Calculated properties

Calculations on MgSnO$_2$ (P4mm) with r2SCAN+rVV10 yield a calculated smallest direct gap of 2.307 eV. Calculations on AlGaB$_4$N$_6$ (Pm) (-3% biaxial strain in the (001) plane, other dimensions held) with HSE06@PBE yield a calculated smallest direct gap of 3.886 eV. Calculations on hafnium(IV) sulfide (P6$_3$mc) with DFT-LDA yield a calculated smallest direct gap of 1.716 eV. With GLLB-SC, we obtain for Ba$_2$SrZr$_2$SnO$_9$ (P3m1) a calculated smallest direct gap of 7.178 eV. With PBEsol0, we obtain for Ba$_2$SnTiO$_6$ (Fm-3m) a calculated smallest direct gap of 4.930 eV. Calculations on MgCd$_2$S$_2$Se (P3m1) with HSE06@PBE yield a calculated smallest direct gap of 1.988 eV. With HSE06@PBE, we obtain for Sn$_2$GeSiO$_8$ (C2) (+3% uniaxial strain along [100]) a calculated smallest direct gap of 4.479 eV. Calculations on diindium trioxide (R3m) with GGA-PBE yield a calculated smallest direct gap of 0.994 eV. In the lab, In2O3 (cubic, Ia-3) shows a band gap of 2.8 eV. Calculations on ScGaBi$_2$O$_6$ (R3) (+1.6% uniaxial strain along [11-20], other dimensions held) with DFT-LDA yield a calculated smallest direct gap of 2.976 eV. With HSE06@PBE, we obtain for cubic barium dichloride (Fm-3m) (+1.5% uniaxial strain along [001], other dimensions held) a calculated smallest direct gap of 6.808 eV. Calculations on zinc blende Si$_{0.5}$Ge$_{0.5}$ (at 4 GPa) with DFT-LDA yield a calculated smallest direct gap of 2.188 eV. Calculations on ordered Ge$_{1.5}$Si$_{1.5}$N$_4$ (C2) with r2SCAN+rVV10 yield a calculated smallest direct gap of 3.650 eV. Calculations on SnSSe (Cm) (+2% uniaxial strain along [010]) with PBE+D3(BJ) yield a calculated smallest direct gap of 0.656 eV. With HSE06@PBE, we obtain for InAl3O6 (Cm) a calculated smallest direct gap of 4.288 eV. Calculations on WMo3S3Te5 (Pm) (at 4 GPa) with PBE0@PBE yield a calculated smallest direct gap of 1.995 eV. Calculations on Pb$_2$ZrSnO$_6$ (Pmm2) with HSE06@PBE yield a calculated smallest direct gap of 3.688 eV. With SCAN, we obtain for ferroelectric orthorhombic hafnium(IV) oxide (-1.6% uniaxial strain along [010]) a calculated smallest direct gap of 5.035 eV. Experimentally, unstrained HfO2 (phase not stated) has a smallest direct gap of 5.9 eV. With HSE06+D3(BJ), we obtain for AlBP$_2$ (P-4m2) a calculated smallest direct gap of 1.517 eV. With PW91, we obtain for Si$_2$CN$_4$ (Aea2) (+2.4% biaxial strain in the (001) plane, other dimensions held) a calculated smallest direct gap of 4.110 eV. With HSE06+D3(BJ), we obtain for SnZnO$_2$ (Pm) a calculated smallest direct gap of 1.279 eV. With LDA (VWN), we obtain for Li$_6$ZnO$_4$ (P4$_2$/nmc) (+1.5% biaxial strain in the (001) plane) a calculated smallest direct gap of 3.411 eV. With HSE06@PBE, we obtain for BaSO4 (Cmcm) a calculated smallest direct gap of 7.607 eV. With r2SCAN0, we obtain for InAlAsBi (Pmm2) a calculated smallest direct gap of 0.395 eV. With MS2, we obtain for ceria (ceric oxide) a calculated smallest direct gap of 2.295 eV. Experiment gives it a smallest direct gap of 3.37 eV (fluorite, powder, diffuse reflectance). Calculations on α-lithium metagallate (R-3m) (-0.5% uniaxial strain along [0001]) with GW (G0W0@PBE) yield a calculated smallest direct gap of 6.319 eV. Measurements on unstrained LiGaO2 (Pna21) find a band gap of 5.6 eV (powder, optical band gap). Calculations on bismuth orthophosphate (Cmcm) (+2.25% biaxial strain in the (010) plane, other dimensions held) with GGA-PBEsol yield a calculated smallest direct gap of 3.957 eV. With GGA-PBE, we obtain for Sn2GeSeTe2 (P-3m1) (+1.6% biaxial strain in the (0001) plane, other dimensions held) (remark: doubtful: the gap is so narrow that the bands may be crossed or inverted) a calculated smallest direct gap of 0.136 eV. With GGA-PBEsol, we obtain for ordered In$_{0.5}$Ga$_{0.5}$N (P-4m2) a calculated smallest direct gap of 0.292 eV. In the lab, In0.5Ga0.5N (alloy, wurtzite, P63mc) shows a band gap of 1.75 eV (film, 295 K, optical absorption). With GGA-PBEsol, we obtain for Ba$_2$ScTaO$_6$ (P4/mmm) a calculated smallest direct gap of 1.154 eV. Measurements on Ba2ScTaO6 (Fm-3m) find a band gap of 4.66 eV (powder, diffuse reflectance). With GGA-PBE, we obtain for ilmenite-type LiNbO3 (R-3) a calculated smallest direct gap of 3.991 eV. Measurements on LiNbO3 (R3c) find a smallest direct gap of 4.3 eV (single crystal, 298 K, direct transition). With revPBE+D3(BJ), we obtain for magnesium metagermanate (P4mm) (at 0.5 GPa) a calculated smallest direct gap of 2.641 eV. When MgGeO3 (Pbca) at ambient pressure is measured, the optical gap is 5.68 eV (polycrystal, 295 K, diffuse reflectance). Calculations on yttrium orthotantalate (P2$_1$/c) with RPBE yield a calculated smallest direct gap of 3.953 eV. Measurements on YTaO4 (C2/c) find an optical gap of 5.0 eV (single crystal, absorption edge from Tauc plots of polarized transmittance).